Computed values

optB88-vdW gives Na6SiTe [P-6m2, hexagonal] (remark: doubtful: the cell isn't fully relaxed) a formation enthalpy of -0.31 eV atom⁻¹.

PET-OMat-S (machine-learned potential) gives Co6GeSi [P4/mmm, tetragonal] a formation enthalpy of -0.15 eV atom⁻¹.

PBE+U predicts that lithium cobalt oxide (Li4CoO3) [Cc, monoclinic] has a formation enthalpy of -1.88 eV atom⁻¹.

PBE+U gives EuB4O7 [Pmn21] a formation enthalpy of -3.00 eV atom⁻¹.

GGA-PBEsol gives In2GaAlN4 [I-4] a formation enthalpy of -0.52 eV atom⁻¹.

GGA-PBE gives copper tin oxide (CuSn3O4) [P4/mmm, tetragonal] a formation enthalpy of -0.79 eV atom⁻¹.

RPBE+D3 gives the Au-In compound AuIn3 [I4/mmm, tetragonal] (remark: doubtful: it includes the strain energy of another functional's geometry) a formation enthalpy of -0.01 eV atom⁻¹.

SevenNet-0 (machine-learned potential) gives tin monoxide [Pmn21, orthorhombic] (remark: doubtful: it includes the strain energy of another functional's geometry) a formation enthalpy of -1.24 eV atom⁻¹. Experiment gives SnO (P4/nmm) a formation enthalpy of -286 kJ/mol (298 K).

WC predicts that lead vanadium nitride (Pb3VN3) [Cmcm, orthorhombic] has a formation enthalpy of 0.00 eV atom⁻¹.

GGA-PBEsol predicts that Ti2TaNbSe8 [C2/m] has a formation enthalpy of -0.85 eV atom⁻¹.

DFT-LDA predicts that tungsten silicide (WSi) [Cmmm, orthorhombic] has a formation enthalpy of 0.12 eV atom⁻¹.

MACE-MPA-0 (machine-learned potential) predicts that the W-Nb-Co compound WNbCo6 [P-6m2, hexagonal] has a formation enthalpy of -0.10 eV atom⁻¹.

PW91 predicts that Ni2BaAs2O8 [R-3, rhombohedral] (remark: doubtful: it includes the strain energy of another functional's geometry) has a formation enthalpy of -1.38 eV atom⁻¹.

GGA-PBEsol predicts that Pb2Si4CGe5 [P3m1, trigonal] (remark: doubtful: it includes the strain energy of another functional's geometry) has a formation enthalpy of 0.43 eV atom⁻¹.

GGA-PBEsol gives lithium bismuthate [R-3c, rhombohedral] a formation enthalpy of -1.25 eV atom⁻¹.

DFT-LDA gives LaYO3 [R-3c] a formation enthalpy of -3.81 eV atom⁻¹.

PBE+U gives Cs2CoF4 [I4/mmm] a formation enthalpy of -2.72 eV atom⁻¹.

SevenNet-0 (machine-learned potential) gives AlSb2PTe5 [P3m1, trigonal] (remark: doubtful: it includes the strain energy of another functional's geometry) a formation enthalpy of -0.05 eV atom⁻¹.

SevenNet-0 (machine-learned potential) predicts that HgI [P63mc] (remark: doubtful: it includes the strain energy of another functional's geometry) has a formation enthalpy of -0.14 eV atom⁻¹. As measured, Hg2I2 (I4/mmm) has a formation enthalpy of -28.91 kcal/mol (298 K).

DFT-LDA predicts that niobium rhenium sulfide (NbReS4) [P-6m2, hexagonal] (remark: doubtful: it includes the strain energy of another functional's geometry) has a formation enthalpy of -0.87 eV atom⁻¹.

revPBE gives calcium disilicide [Fm-3m, cubic] a formation enthalpy of 0.52 eV atom⁻¹. Measurements on CaSi2 (6-layer polytype, R-3m) find a formation enthalpy of -113.4 kJ/mol (powder, 298 K, Knudsen effusion mass spectrometry and microbalance).

r2SCAN+D3(BJ) predicts that Ge2SiC3 [P3m1, trigonal] has a formation enthalpy of 0.21 eV atom⁻¹.

PET-OMat-S (machine-learned potential) predicts that cesium rubidium chloride (CsRbCl8) [Pc, monoclinic] has a formation enthalpy of -1.07 eV atom⁻¹.

GGA-PBE gives ZrMoCSn [Pmm2, orthorhombic] a formation enthalpy of 0.71 eV atom⁻¹.

rev-vdW-DF2 gives rubidium palladium telluride (Rb2Pd3Te4) [Fddd, orthorhombic] a formation enthalpy of -0.61 eV atom⁻¹.

GGA-PBEsol predicts that indium gallium arsenide (InGaAs2) [Cm, monoclinic] has a formation enthalpy of -0.24 eV atom⁻¹.

GGA-PBEsol gives the Fe-Rh-Al compound Fe2RhAl [P4/mmm, tetragonal] a formation enthalpy of -0.16 eV atom⁻¹.

r²SCAN predicts that HfTa4C5 [Immm] has a formation enthalpy of -0.83 eV atom⁻¹.

GGA-PBE gives strontium calcium chromium germanide (SrCa2Cr6Ge6) [Immm, orthorhombic] a formation enthalpy of -0.19 eV atom⁻¹.

r²SCAN predicts that cadmium zinc telluride (CdZnTe2) [R3m, rhombohedral] has a formation enthalpy of -0.54 eV atom⁻¹.

PET-OMat-S+D3(BJ) (machine-learned potential) predicts that ScAgCl4 [P2/m] has a formation enthalpy of -1.78 eV atom⁻¹.

r²SCAN gives Ga2SbBN4 [P-6m2] (remark: doubtful: it includes the strain energy of another functional's geometry) a formation enthalpy of 0.82 eV atom⁻¹.